Sn₃Hg₂PbS₆ [P3̄1m]; LDA (VWN) (remark: doubtful: it includes the strain energy of another functional's geometry); energy of mixing ΔE_mix (reference states: SnHgS₂ and SnPbS₂, both in space group P3̄m1) 14.63 meV atom⁻¹
ZnCd3STe3 [Cm]; GGA-PBEsol (remark: doubtful); ε_s 11.9
CoPdSn2 [P-3m1]; GGA-PBEsol; bulk modulus B_0 131 GPa
CuC2N3 [Cmcm]; r²SCAN+D3(BJ) (remark: without LO-TO splitting); highest Γ-point phonon frequency 2405 cm⁻¹ [measured: highest zone-centre phonon = 2294 cm⁻¹ (powder, Raman and infrared spectroscopy)]
Pb₃Sn₃Se₂Te₄ [C2/m]; GGA-PBEsol; bulk modulus B_0 47 GPa
Na4Be4AsP3 [Imm2]; HSE12; V/N 17.5 A^3/atom
Ti₃MoSi₂ [Fmm2]; MS-B86bl; density of electronic states g(E) within roughly 0.2 eV on either side of the Fermi level 0.755 states/eV per atom
V₄AuAlC₂ [P6̄m2]; optB86b-vdW; density of electronic states g(E) within roughly 0.2 eV on either side of the Fermi level 0.509 states/eV per atom
Mg3ZnSi2S8 [R-3m]; PET-OMat-S (machine-learned potential); V/N 18.9 A^3/atom
LuHfTaO₆ [P4₂nm]; MACE-MPA-0+D3(BJ) (machine-learned potential); elastic constant C44 85.23 GPa; ν_VRH 0.309
C15 TaV2 [Fd-3m], -3% uniaxial strain along [110], other dimensions held; GGA-PBEsol; density of electronic states g(E) within roughly 0.2 eV on either side of the Fermi level 1.352 states/eV per atom; energy relative to the unstrained structure 10.66 meV atom⁻¹; uniaxial stress (tension positive) -8.580 GPa
HfTaTi₂N₄ [Cmmm], in the unit cell of HfZrTi₂N₄; rSCAN; density of electronic states g(E) within roughly 0.2 eV on either side of the Fermi level 0.443 states/eV per atom
AgAlSTe [I2₁2₁2₁]; LC-ωPBE; theoretical E_g^dir 6.668 eV
CuAlS₂ [P3m1]; r²SCAN; unit-cell edge length a 3.733 Å; c 6.141 Å; mass per unit volume 3.464 g/cm³; nearest-neighbor distance averaged over all atoms 2.226 Å; mean nearest-neighbour (NN) distance of sulfur for a coordination number of 4 2.295 Å [measured: CuAlS2 (chalcopyrite, I-42d): density = 3.47 g/cm³]
La₃Y₃Zn₃AlGa₂ [Imm2]; HISS+SOC; V/N 25.2 A^3/atom
L12 TiPt3 [Pm-3m], +2% uniaxial strain along [111]; PBEsol+DMFT; maximum PM-phase persistent d-shell moment 0.098 μB; largest instantaneous d-electron local moment 1.554 μB; quasiparticle mass enhancement 1.078
Pb2CdSnTe4 [P4mm]; vdW-DF3-opt2; density of electronic states g(E) within roughly 0.2 eV on either side of the Fermi level 0.144 states/eV per atom
TiRh₄ [I4/m]; r²SCAN; intrinsic resistivity at 300 K 26.3 micro-ohm cm
V₅S₄ [I4/m]; HSE; theoretical electronic band gap 0.00 eV
SrPtWO6 [P312]; PET-OMAD-S (machine-learned potential); V/N 14.0 A^3/atom
NiInGe [F4̄3m]; optB88-vdW; elastic constant C44 21.94 GPa; ν_VRH 0.360; longitudinal sound velocity v_l (polycrystalline) 4.068 km s⁻¹; transverse elastic wave velocity in the polycrystal 1.904 km s⁻¹; θ_D from the mean sound velocity 242.6 K
Cs2Au2HfSe3S [P1], on the lattice of Cs2Ag2HfSe3S; rev-vdW-DF2; theoretical E_g^dir 1.252 eV
BaCaSb [P4/nmm]; HSE (remark: doubtful: the average over energy may be far from the value at the Fermi level itself, and can even change the other way); density of electronic states g(E) within roughly 0.4 eV on either side of the Fermi level 1.043 states/eV per atom
beta-CsSiH₃; SCAN0; theoretical electronic band gap 3.57 eV
CuNb₂Sb₃ [P4̄m2], ε = +1.5% along [001], all other strain components zero; rev-vdW-DF2; density of electronic states g(E) within roughly 0.2 eV on either side of the Fermi level 0.624 states/eV per atom; energy relative to the unstrained structure 3.070 meV atom⁻¹; uniaxial stress (tension positive) 3.243 GPa
CdPbF₆ [R3̄]; GGA-PBEsol (remark: without LO-TO splitting); highest Γ-point phonon frequency 521 cm⁻¹
NiAs-type MgTe, +1.5% biaxial strain parallel to (0001), zero out-of-plane strain; HSE; theoretical E_g^dir 2.361 eV [measured: unstrained MgTe (F-43m): band gap = 3.67 eV (2 K)]
NaIn3P2Te2 [P-4m2]; HSE; theoretical E_g^dir 1.237 eV
HgCdC4N4S4 [I-4], -1.5% uniaxial strain along [100]; r²SCAN (remark: doubtful: two programs disagree under PBEsol); c 4.280 Å [measured: unstrained HgCdC4N4S4 (I-4): c = 4.218 Å (X-ray diffraction)]
BaInBO₃F₂ [P6₃/m]; GGA-PBEsol (remark: doubtful); harmonic average of the effective mass of holes over crystal directions 2.763 m₀
GaAuBi₂ [R3m]; r²SCAN; enthalpy of formation 0.13 eV atom⁻¹
CrRh₂Sn [I4/mmm], [110] axis strained uniaxially by -1%; GGA-PBEsol; theoretical electronic band gap 0.00 eV